* ordered RuGe₀.₇₅Si₀.₂₅ (#146), +1% equibiaxial strain in (0001): GGA-PBEsol mean atomic volume 14.0 Å^3/atom
* WMoP3Sb (Cm): GGA-PBEsol mean atomic volume 16.0 Å^3/atom
* CdMnTe₂ (#156): GGA-PBEsol (remark: not the ground state) mean atomic volume 33.1 Å^3/atom
* PbS₂V (#194), -3% equibiaxial strain in (11-20): GGA-PBEsol mean atomic volume 18.6 Å^3/atom
* GeO₆Si₂ (#21), ε_[001] = -2.25%, uniaxial: LDA mean atomic volume 14.5 Å^3/atom
* B₂GaN₄Sc (#111), ε_[110] = -0.8%, uniaxial: GGA-PBEsol mean atomic volume 8.9 Å^3/atom
* δ-NTi: LDA mean atomic volume 9.1 Å^3/atom [measured: volume = 9.51 Å³/atom (diffraction)]
* HISr (#129): LDA mean atomic volume 23.5 Å^3/atom [measured: volume = 26.91 Å³/atom (diffraction)]
* ordered W₀.₇₅Mo₀.₂₅O₃ (#8), ε_[100] = -1.2%, uniaxial: PET-OMat-S (machine-learned potential) mean atomic volume 14.3 Å^3/atom
* O₆Pb₂TiZr (#123): PET-OMat-S (machine-learned potential) mean atomic volume 13.6 Å^3/atom
* CsKPtF6 (F-43m), +1% uniaxial strain along [111]: GGA-PBEsol mean atomic volume 18.4 Å^3/atom
* Ag₂Cu₈TaY (#160): r²SCAN mean atomic volume 14.0 Å^3/atom